DFT results

Task: estimate the AM05 result for a neutral Ru vacancy in TiRuO4 (P-421m) (24-atom cell, from the pure elements) (remark: doubtful: it includes the strain energy of another functional's geometry).
Answer: E<sub>f</sub> 4.13 eV

Q: What does DFT (PBEsol) give for Ni<sub>2</sub>CuSn (Ama2)?
A: The cell volume per atom is 12.8 Å³/atom.
In experiments on Ni2CuSn (Fm-3m), the volume is 13.05 Å³/atom (diffraction).

Task: estimate the r2SCAN+rVV10 result for the (10-11) surface of trinickel disulfide (Ni<sub>3</sub>S<sub>2</sub>) (R32) (thickness t = 8.1 Å) (remark: doubtful: it includes the strain energy of another functional's geometry).
Answer: E<sub>surf</sub> 1.05 J/m²

Q: What does DFT-LDA give for the (11-20) surface of InGaNAs (R3m) (thickness t = 3.7 Å)?
A: The E<sub>surf</sub> is 0.66 J/m².

Q: What does DFT (PBE) give for the (11-20) surface of Zr<sub>2</sub>Co<sub>2</sub>PSb (R3m) (thickness t = 8.3 Å)?
A: The E<sub>surf</sub> is 1.75 J/m².

Task: estimate the DFT (PBEsol) result for the (11-20) surface of GaAl<sub>4</sub>Sb<sub>5</sub> (R3m) (thickness t = 8.7 Å).
Answer: calculated electronic band gap 0.61 eV
In the lab, Al0.8Ga0.2Sb (alloy, F-43m) shows a band gap of 1.49 eV (300 K, cast ingot, p-type 8.6e17 to 2.8e18 cm-3, optical).

Task: estimate the MS2 result for TaNbPt2SSe7 (Pm).
Answer: D(E) averaged from about 0.4 eV below to about 0.4 eV above E<sub>F</sub> 0.369 states/eV per atom

Task: estimate the HSE06@PBE result for the (001) surface of CsAgCl<sub>2</sub> (Cmcm) (thickness t = 11.6 Å).
Answer: calculated electronic band gap 4.20 eV
In the lab, bulk CsAgCl2 (Cmcm) shows a band gap of 4.17 eV (powder, UV-vis absorption).

Q: What does DFT (PBE) give for a Pt<sub>Ni</sub> (q = 0) center in PtNi<sub>2</sub> (P-3m1) (simulation box of 27 atoms)?
A: The D(E) averaged from about 0.4 eV below to about 0.4 eV above E<sub>F</sub> is 1.428 states/eV per atom, the spin polarisation near the Fermi level is -60.64 %, the total spin magnetic moment of the cell is 14.78 μ_B and the maximum local spin moment is 0.779 μ_B.

Q: What does DFT (PBE) give for an In<sub>Sn</sub> center (12-fold site) in Remeika phase La<sub>3</sub>Co<sub>4</sub>Sn<sub>13</sub> (1 out of 26) (remark: doubtful)?
A: The D(E) averaged from about 0.4 eV below to about 0.4 eV above E<sub>F</sub> is 0.405 states/eV per atom.

Task: estimate the DFT (PBEsol) result for GeSn3Si2N8 (Pm).
Answer: electron band mass 0.24 mₑ

Task: estimate the DFT (PBE) result for the (0 0 1) tetragonal MgCuO2 surface (I41/amd, #141) (9.1 Å film).
Answer: E<sub>surf</sub> 0.59 J/m²

Task: estimate the MS2 result for Ba<sub>2</sub>Pd<sub>4</sub>P<sub>2</sub>SbAs (I4mm) (remark: doubtful).
Answer: D(E) averaged from about 0.4 eV below to about 0.4 eV above E<sub>F</sub> 0.345 states/eV per atom

Task: estimate the DFT (PBE) result for Ga2NAs (P3m1).
Answer: length of lattice vector a 3.629 Å, cell parameter along the c axis 6.099 Å, D<sub>calc</sub> 5.451 g/cm^3, mean nearest-neighbour distance 2.118 Å and shortest interatomic distance 1.971 Å

Task: estimate the DFT-LDA result for I substituting for Te (site 2 of 3) in Bi2Sb2Se3Te3 (R3m) (11.1% I).
Answer: calculated widest gap in the density of states around E<sub>F</sub> 0.355 eV and calculated E<sub>gap</sub> (HOMO-LUMO) 0.000 eV

Q: What does DFT (PBEsol) give for MgCdS<sub>2</sub> (R3m)?
A: The cell volume per atom is 23.6 Å³/atom.